{"compound": "Bi2 S3", "space_group": "R3̄m", "system": "+0.75% biaxial strain parallel to (0001)", "method": "PBEsol0", "calculated direct gap Eg,dir [eV]": 1.863, "measured": "Bi2 S3 (Pnma): smallest direct gap = 1.7 eV (electrodeposited film)"}
{"compound": "Al1 N3 Sc2", "space_group": "C2/m", "system": "-4.5% uniaxial deformation along [100]", "method": "DFT (PBEsol)", "calculated direct gap Eg,dir [eV]": 0.917}
{"compound": "Ga1 N1", "space_group": "P6₃/mmc", "method": "HSE06@PBE", "calculated direct gap Eg,dir [eV]": 2.426, "measured": "Ga1 N1 (wurtzite, P63mc): band gap = 3.42 eV"}
{"compound": "B3 AlP", "method": "GW (G0W0 from PBE)", "calculated direct gap Eg,dir [eV]": 3.949, "measured": "smallest direct gap = 3.62 eV"}
{"compound": "Bi1 O3 Sc1", "space_group": "R3m", "method": "TPSS", "calculated direct gap Eg,dir [eV]": 3.473}
{"compound": "ordered MoS₀.₂₅Se₁.₇₅", "space_group": "P3m1", "system": "-0.5% biaxial strain parallel to (0001)", "method": "HSE06@PBE", "calculated direct gap Eg,dir [eV]": 1.670}
{"compound": "zinc-blende CdTe", "system": "(001) plane strained biaxially by +2.4%, remaining dimensions unchanged", "method": "PBE+SOC", "calculated direct gap Eg,dir [eV]": 0.146, "measured": "unstrained CdTe (zincblende, F-43m): band gap = 1.49 eV (298 K, direct)"}
{"compound": "I6 Pb2 Sn1", "space_group": "P3m1", "system": "+1.5% biaxial strain parallel to (0001)", "method": "rev-vdW-DF2", "calculated direct gap Eg,dir [eV]": 1.902}
{"compound": "O4 Sc1 Ta1", "space_group": "Cmc2₁", "system": "+1.6% biaxial strain parallel to (100)", "method": "DFT (PBE)", "calculated direct gap Eg,dir [eV]": 3.502}
{"compound": "Ge1 Li2 O3", "space_group": "Cmc2₁", "method": "DFT (r2SCAN)", "calculated direct gap Eg,dir [eV]": 4.491, "measured": "optical gap = 6.0 eV"}
{"compound": "MgZn3O4", "space_group": "P3m1", "method": "DFT (PBEsol)", "calculated direct gap Eg,dir [eV]": 1.105, "measured": "MgZn3O4 (alloy, P63mc): band gap = 3.83 eV (film, optical absorption)"}
{"compound": "ordered In₀.₇₅Ga₀.₂₅Se₀.₆₂₅S₀.₃₇₅", "space_group": "Pm", "system": "-0.8% biaxial strain parallel to (001)", "method": "HSE06@PBE", "calculated direct gap Eg,dir [eV]": 1.404}
{"compound": "monoclinic GaAlO₃", "space_group": "C2/m", "system": "+0.8% uniaxial deformation along [100]", "method": "GLLB-SC", "calculated direct gap Eg,dir [eV]": 6.223, "measured": "GaAlO3 (alloy, R-3c): band gap = 6.45 eV (film, XPS energy-loss onset)"}
{"compound": "O3 Si1 Zn1", "space_group": "Ibam", "system": "-1.2% uniaxial deformation along [001]", "method": "HSE06@PBE", "calculated direct gap Eg,dir [eV]": 5.484}
{"compound": "ordered Al₀.₅In₀.₅CuO₂", "space_group": "P3̄m1", "system": "in the ScCu₂InO₄ lattice", "method": "DFT (PBEsol)", "calculated direct gap Eg,dir [eV]": 1.040}
{"compound": "S8 Sn3 Zr1", "space_group": "R3̄m", "system": "+0.75% biaxial strain parallel to (0001)", "method": "HSE06@PBE", "calculated direct gap Eg,dir [eV]": 1.627}
{"compound": "Y2TlGaO6", "space_group": "R3", "method": "PBE0", "calculated direct gap Eg,dir [eV]": 3.776}
{"compound": "ordered Ga₀.₅Al₀.₅As", "space_group": "P3m1", "method": "GW (G0W0 from PBE)", "calculated direct gap Eg,dir [eV]": 1.708}
{"compound": "ordered Cd₀.₂₅Mg₀.₅Zn₀.₂₅Te", "space_group": "P4̄2m", "system": "+2% uniaxial deformation along [100]", "method": "HSE06@PBE", "calculated direct gap Eg,dir [eV]": 2.292}
{"compound": "Ge1 O3 Sn1", "space_group": "C2/m", "system": "-1.5% biaxial strain parallel to (001)", "method": "vdW-DF-cx", "calculated direct gap Eg,dir [eV]": 0.929}
{"compound": "Sb1 Sc1 Se1 Te2", "system": "two-dimensional structure, uniaxial ε = -1% along the shortest lattice translation", "method": "hybrid DFT (HSE06)", "calculated direct gap Eg,dir [eV]": 1.325}
{"compound": "Ga2 In1 O6 Sc1", "space_group": "R3", "method": "HSE03", "calculated direct gap Eg,dir [eV]": 3.967}
{"compound": "Ge1 O6 Si2", "space_group": "C222", "method": "HSEsol", "calculated direct gap Eg,dir [eV]": 6.525}
{"compound": "Hf2 Li2 O5", "space_group": "P4/mmm", "method": "DFT (LDA)", "calculated direct gap Eg,dir [eV]": 2.408}
{"compound": "ZrS2", "system": "sheet, +2.4% uniaxial strain in its plane, at right angles to a shortest lattice vector", "method": "HSE06@PBE", "calculated direct gap Eg,dir [eV]": 2.691}
{"compound": "willemite-II Si₃N₄", "system": "+3% biaxial strain parallel to (001)", "method": "r2SCAN+rVV10", "calculated direct gap Eg,dir [eV]": 4.649, "measured": "unstrained Si3N4 (c (cubic), Fd-3m): band gap = 4.8 eV"}
{"compound": "Au2 O3", "space_group": "Fdd2", "method": "HSE06@PBE", "calculated direct gap Eg,dir [eV]": 2.804}
{"compound": "InSc2AlN4", "space_group": "P-4m2", "system": "+0.75% biaxial strain in the (001) plane", "method": "DFT (r2SCAN)", "calculated direct gap Eg,dir [eV]": 2.201}
{"compound": "Ge3Si3N8", "space_group": "P-6", "system": "+2% biaxial strain in the (0001) plane, other dimensions held", "method": "HSE06@PBE", "calculated direct gap Eg,dir [eV]": 3.917}
{"compound": "B6 N5 P1", "space_group": "P6̄m2", "system": "under 8 GPa", "method": "GFN1-xTB (tight binding)", "remark": "doubtful: it relaxed to a cell whose proportions differ from the given one's by over 8%", "calculated direct gap Eg,dir [eV]": 0.539}
{"compound": "Cl4 Zr1", "space_group": "P2/c", "system": "-2% uniaxial deformation along [100]", "method": "r2SCAN+rVV10", "calculated direct gap Eg,dir [eV]": 4.026}
{"compound": "ordered Ge₀.₆₂₅Si₀.₃₇₅", "space_group": "P3m1", "system": "-0.5% uniaxial deformation along [112̄0]", "method": "hybrid DFT (HSE06)", "remark": "doubtful: the step to a band edge, which was taken from another method's bands, may not hold here", "calculated direct gap Eg,dir [eV]": 0.891}